Computed values

Compound, Space group, Case, Functional, Remark, Result, measured
triclinic PtS2Cl6, #2, under an applied pressure of 8 GPa, DD-PBE0, -, calculated E_g 2.92 eV, -
KRb3Sr4Bi3As, I4mm, -, r²SCAN+SOC, doubtful, direction-averaged hole mass m_h (harmonic mean) 0.839 m0, -
tetragonal Al2Y, #139, -, GGA-PBEsol, -, bulk modulus B_0 70 GPa, Al2Y (Fd-3m): bulk modulus 80 GPa
trigonal SiO2, #164, -, DD-r²SCANH, -, calculated direct band gap 11.12 eV, "SiO2 (P42/mnm): optical gap 8.75 eV (single crystal, 290 K, optical absorption threshold)"
CuAuTe2, P3m1, -, SevenNet-l3i5 (machine-learned potential), -, E_form 0.00 eV atom⁻¹, -
tetragonal Ag2InBO4, #82, -, SevenNet-0 (machine-learned potential), without LO-TO splitting, highest optical phonon frequency at Γ 797 1/cm, -
tetragonal NbGe2, #139, -, GGA-PBEsol, -, second-order elastic constant C13 79.21 GPa; second-order elastic constant C33 337.2 GPa; second-order elastic constant C44 157.9 GPa; Poisson's ratio (Hill) 0.184; longitudinal sound speed in the polycrystalline material 6.248 km/s; polycrystalline shear wave velocity 3.888 km/s, -
tetragonal KSrSb, #129, -, PET-OMat-S (machine-learned potential), without LO-TO splitting, highest optical phonon frequency at Γ 135 1/cm, -
tetragonal AgAlSiSe4, #82, uniaxially strained by -2% along [001], GGA-PBEsol, without LO-TO splitting, highest optical phonon frequency at Γ 412 1/cm, -
tetragonal Y2SiMoO8, #82, biaxially strained by +1.2% in the (001) plane, GGA-PBEsol, without LO-TO splitting, highest optical phonon frequency at Γ 865 1/cm, -
monoclinic ordered Al0.5In1.5GeS, #5, -, HSE, -, calculated direct band gap 1.039 eV, -
tetragonal ZrGaAl2, #139, -, GGA-PBEsol, -, lowest zone-center optical phonon frequency (negative if imaginary) 79.28 1/cm; phonon-limited in-plane resistivity ρ_ab at 300 K 11.28 μΩ cm; c-axis electron-phonon resistivity at 300 K 12.63 μΩ cm; electron-phonon coupling constant λ 0.231; conduction-electron mean free path at 300 K 13.96 nm, -
PdP2S6, Pmna, -, GGA-PBEsol, -, average ε_∞ 8.293; directionally averaged long-wavelength refractive index 2.880, -
orthorhombic CsMgAgS2, #67, biaxially strained by +3% in the (010) plane, r²SCAN, -, elastic strain energy 7.299 meV/atom; average in-plane stress (tensile positive) 1.347 GPa, -
CaGe2O5, P-1, -2% biaxial strain in the (100) plane, HISS, -, calculated direct band gap 6.338 eV; elastic strain energy 9.282 meV/atom; average in-plane stress (tensile positive) -6.743 GPa, -
monoclinic ordered Sc3Al0.5Ga0.5Si2, #12, -, r²SCAN, -, density 3.546 g/cc; average nearest-neighbor distance 2.733 Å; unit-cell edge length a 5.599 Å; unit-cell edge length b 14.32 Å; cell length c 5.598 Å; β angle of the conventional unit cell 92.49 °, -
monoclinic Sn3Si2Ge2C3, #8, -, DFT-LDA, -, density of states within about 0.4 eV of the Fermi energy 0.172 states/eV per atom, -
AuZn5, P-62m, -0.5% biaxial strain in the (0001) plane, DFT-LDA, -, calculated E_g 0.00 eV, -
tetragonal RbClF, #139, -, GGA-PBEsol, -, cell volume per atom 24.3 Å^3/atom, -
Hg2Zn4S3Te3, P3m1, -, PET-OMAD-S (machine-learned potential), -, lowest zone-center optical phonon frequency (negative if imaginary) 12.21 1/cm, -
tetragonal AgSb2Sn, #99, -, SCAN, -, density of states within about 0.2 eV of the Fermi energy 0.514 states/eV per atom; mean carrier speed at the Fermi energy 8.949 10⁵ m/s, -
tetragonal Mn3Pd2, #123, -, GGA-PBEsol, not the ground state; doubtful; without LO-TO splitting, highest optical phonon frequency at Γ 247 1/cm, -
super-Cmcm InSb, -, -, HSE, -, density of states within about 0.4 eV of the Fermi energy 0.300 states/eV per atom, -
CsBaP, P4/nmm, -, r²SCAN, -, E_form -0.86 eV atom⁻¹, -
orthorhombic K2PdO2, #71, -, r²SCAN, -, Γ-point frequency of the computational cell's topmost phonon branch 535.1 1/cm, -
hexagonal Ag5Sn, #189, biaxially strained by +1% in the (0001) plane, r²SCAN+D3(BJ), doubtful, elastic strain energy 2.001 meV/atom, -
tetragonal ordered Cd0.2Hg0.8Te, #119, -, PET-MAD-S 1.6 (machine-learned potential), without LO-TO splitting, highest optical phonon frequency at Γ 143 1/cm, "Cd0.2Hg0.8Te (alloy, F-43m): highest zone-centre phonon 152 cm⁻¹ (film, 300 K, far-infrared reflectivity)"
monoclinic InGa2P2As, #8, -, GGA-PBEsol, -, lowest zone-center optical phonon frequency (negative if imaginary) 70.29 1/cm, -
CaAuPtGe2, I-4m2, -, BLYP, -, density of states within about 0.2 eV of the Fermi energy 0.465 states/eV per atom, -
rutile SnO2, P42/mnm, -, AM05, -, calculated E_g 0.92 eV, "band gap 3.7 eV (rutile, 0 K)"
orthorhombic PbMg2ZnSeTe3, #38, -, GGA-PBEsol, -, bulk modulus B_0 44 GPa, -
orthorhombic Ti2GaGe3, #38, -, AM05, -, density of states within about 0.2 eV of the Fermi energy 0.315 states/eV per atom, -